Computed values

According to PET-OMat-S (machine-learned potential), Fe$_3$Pd$_2$ (I4/mmm, no. 139) has a B$_0$ of 128 GPa. At the PET-OMAD-S+D3(BJ) (machine-learned potential) level, GeS$_2$ (germanium disulphide) (Ibam, no. 72) (remark: doubtful: it relaxed to a cell whose proportions differ from the given one's by over 8%) shows a wavenumber of the lowest-lying optical phonon at the Brillouin zone centre (negative if imaginary) of 64.89 cm^-1. According to EAM (force field), TaNi$_3$ (Pmmn, no. 59) (-3.6% uniaxial strain along [010]) has an average volume per atom of 12 Å³/atom. In the lab, unstrained TaNi3 (Pmmn) shows a volume of 12.34 Å³/atom (diffraction). At the SevenNet-0 (machine-learned potential) level, Pb$_3$ZrTi$_2$O$_9$ (Cmm2, no. 35) shows a B$_0$ of 64 GPa. At the optB86b-vdW level, PdPb$_2$ (I4/mcm, no. 140) (+1% biaxial strain in the (001) plane) shows a calculated bandgap energy of 0.0 eV. When unstrained PdPb2 (C16, I4/mcm) is measured, the band gap is 0 eV (a metal, no gap). At the r2SCAN+rVV10 level, 2H graphite (carbon) (+3.38% shear strain between [1-100] and [11-20]) shows a wavenumber of the lowest-lying optical phonon at the Brillouin zone centre (negative if imaginary) of 37.62 cm^-1. According to PBE+D3(BJ), InS (indium(II) sulfide) (P6$_3$/mmc, no. 194) (started as P63/mmc) has a calculated direct gap E$_g$,dir of 0.781 eV. As measured, InS (β, orthorhombic) has a smallest direct gap of 2.58 eV. According to DFT-PBEsol, SnSi$_4$C$_2$Ge$_3$ (Cm, no. 8) (-1% biaxial strain in the (001) plane) has a calculated bandgap energy of 0.0 eV. At the DFT-PBE level, PtAl$_2$ (platinum dialuminide) (Fm$\bar{3}$m, no. 225) (on the lattice of PtIn2) (remark: doubtful) shows a ν$_{VRH}$ of 0.146. At the PET-MAD-S 1.6 (machine-learned potential) level, α-tungsten silicide (-2.4% biaxial strain in the (001) plane) (remark: without LO-TO splitting) shows a top zone-centre optical mode of 460 cm^-1. When WSi2 (I4/mmm) is measured, the highest zone-centre phonon is 450 cm⁻¹ (film, Raman scattering). According to DFT (LDA), Ga$_2$AlN$_2$Sb (P3m1, no. 156) has a density of states within about 0.2 eV of the Fermi energy of 0.193 states/eV per atom. According to DFT-PBEsol, PtCoB$_2$ (Pmn2$_1$, no. 31) (remark: doubtful: it includes the strain energy of another functional's geometry) has an enthalpy of formation of -0.2 eV atom⁻¹. At the DFT-PBE level, Fe$_3$Ga (Fm$\bar{3}$m, no. 225) (on the lattice of Fe3Si) shows a density of states within about 0.2 eV of the Fermi energy of 0.802 states/eV per atom, an average v$_F$ of 2.558 10⁵ m/s, a spin polarisation in the vicinity of the Fermi level of -29.71 % and a largest local magnetic moment (spin contribution) of 2.319 Bohr magnetons. Measurements on unstrained Fe3Ga (Fm-3m) find an ordered moment of 1.5 μB (for Fe, 298 K, site A). At the PET-MAD-S 1.6 (machine-learned potential) level, Ta$_3$Al$_5$ (Pmmm, no. 47) (+3% shear strain between [010] and [001]) shows an E$_{strain}$ of 4.119 meV per atom and a shear stress τ of 2.636 GPa. According to MACE-MPA-0 (machine-learned potential), NaLiTa$_2$O$_6$ (R32, no. 155) (remark: without LO-TO splitting) has a top zone-centre optical mode of 919 cm^-1. According to MACE-MPA-0 (machine-learned potential), NiAgGa$_2$ (Amm2, no. 38) has a wavenumber of the lowest-lying optical phonon at the Brillouin zone centre (negative if imaginary) of 38.95 cm^-1.